Task: estimate the DFT-PBE result for HfSnO<sub>4</sub> (No. 65) (biaxial ε<sub>∥</sub> = -0.8%, (100) plane) (remark: without LO-TO splitting).
Answer: top zone-centre optical mode 754 cm-1

Q: What does PBE0@PBE give for chalcopyrite MgSiSb<sub>2</sub>?
A: The calculated smallest direct gap is 2.053 eV.

Task: estimate the revPBE result for a nanosheet of GeS (germanium(II) sulfide) (ε<sub>biax</sub> = -2.4% in plane).
Answer: valence band maximum below the vacuum level 5.09 eV

Task: estimate the DFT-r2SCAN result for Pb<sub>2</sub>ZrTiO<sub>6</sub> (lead zirconate titanate 50/50) (No. 123) (using the Ba<sub>2</sub>ZrTiO<sub>6</sub> cell parameters).
Answer: hole conductivity effective mass (directional harmonic mean) 0.499 m₀

Task: estimate the DFT-PBE result for Ge<sub>5</sub>Sn<sub>3</sub> (No. 156) (-3% biaxial strain in (11-20), no Poisson relaxation).
Answer: electronic DOS in a window of about ±0.2 eV centered on the Fermi energy 0.072 states/eV per atom, strain energy per atom 21.42 meV atom⁻¹ and mean in-plane stress σ<sub>∥</sub> (positive = tensile) -4.152 GPa

Q: What does optB88-vdW give for NiFe (No. 187)?
A: The net magnetization is 1.55 μB/atom.
Measurements on Fe0.5Ni0.5 (alloy, Fm-3m) find a saturation moment per atom of 1.56 μB (single crystal, 300 K, disordered, volume magnetization).

Task: estimate the DFT (LDA) result for ZrN (zirconium mononitride) (No. 194) (uniaxial strain ε = +0.5% along [0001]) (remark: doubtful).
Answer: average Fermi velocity 4.740 10⁵ m/s

Task: estimate the HSEsol result for Cd<sub>3</sub>S<sub>2</sub>Se (No. 44).
Answer: calculated band gap E<sub>g</sub> 1.73 eV

Q: What does rVV10 give for FePS3 (C2/m) (+0.75% biaxial strain in the (001) plane)?
A: The maximum first-shell Fe–neighbour separation r<sub>max</sub> is 2.567 Å and the out-of-plane strain ε<sub>⊥</sub> for the (001) orientation is -0.320 %.

Q: What does DFT-PBE give for Hf<sub>3</sub>WO<sub>8</sub> (No. 65) (biaxial ε<sub>∥</sub> = -0.5%, (001) plane)?
A: The strain energy per atom is 0.760 meV atom⁻¹ and the mean in-plane stress σ<sub>∥</sub> (positive = tensile) is -1.641 GPa.

Q: What does DFT-PBE give for post-perovskite calcium iridate (biaxial ε<sub>∥</sub> = -1%, (001) plane)?
A: The maximum first-shell Ca–neighbour separation r<sub>max</sub> is 2.535 Å and the out-of-plane strain ε<sub>⊥</sub> for the (001) orientation is 0.588 %.

Task: estimate the DFT (LDA) result for CuZr (No. 8).
Answer: electronic DOS in a window of about ±0.2 eV centered on the Fermi energy 1.004 states/eV per atom

Q: What does EAM (force field) give for Fe<sub>6</sub>PtPd<sub>5</sub> (No. 123)?
A: The second-order elastic constant C<sub>44</sub> is 86.21 GPa.

Task: estimate the DFT-PBEsol result for monoclinic soda ash.
Answer: calculated band gap E<sub>g</sub> 3.95 eV

Q: What does DFT-PBEsol give for Ge<sub>15</sub>Si (No. 6) (uniaxial strain ε = -1.5% along [010])?
A: The lattice parameter a is 6.951 Å, the lattice constant b is 3.950 Å, the c is 13.14 Å, the density ρ is 5.143 g/cm3, the mean NN distance is 2.438 Å and the d<sub>min</sub>(Si–first shell) is 2.415 Å.

Task: estimate the HSE06@PBE result for LiAgF<sub>2</sub> (No. 166).
Answer: calculated smallest direct gap 3.899 eV

Task: estimate the SevenNet-0 (machine-learned potential) result for HfZrN<sub>2</sub> (No. 129).
Answer: volume per atom 12.0 Å^3/atom

Q: What does DFT-PBEsol give for a sheet of Sb6STe8 (+1.6% biaxial strain in its plane)?
A: The mean NN distance is 2.989 Å, the thickness excluding van der Waals radii is 7.147 Å, the d<sub>min</sub>(Sb–first shell) is 2.939 Å and the maximum first-shell Sb–neighbour separation r<sub>max</sub> is 3.130 Å.

Task: estimate the mBJ result for ScBiO<sub>3</sub> (No. 161).
Answer: CBM effective mass 0.70 m₀

Task: estimate the DFT-PBEsol result for CaZrAs<sub>2</sub> (No. 166).
Answer: calculated band gap E<sub>g</sub> 0.00 eV

Q: What does PBE+U give for Rb₂MnC₂O₆ (Fdd2, #43)?
A: The lattice parameter a is 12.42 Å, the lattice constant b is 17.85 Å and the c is 7.019 Å.

Task: estimate the DFT-PBE result for GaVC2 (P3m1) (-2.25% uniaxial strain along [0001]).
Answer: hole conductivity effective mass (directional harmonic mean) 0.729 m₀ and uniaxial stress σ (positive in tension) -4.824 GPa

Q: What does DFT-PBEsol give for V<sub>3</sub>B<sub>4</sub> (No. 71) (biaxial ε<sub>∥</sub> = -1.6%, (001) plane)?
A: The calculated band gap E<sub>g</sub> is 0.00 eV.

Q: What does CHGNet 0.3.0 (machine-learned potential) give for cubic perovskite cesium lead tribromide (uniaxial strain ε = +1% along [110])?
A: The volume per atom is 43.8 Å^3/atom.
Measurements on unstrained CsPbBr3 (Pm-3m) find a volume of 40.45 Å³/atom (diffraction).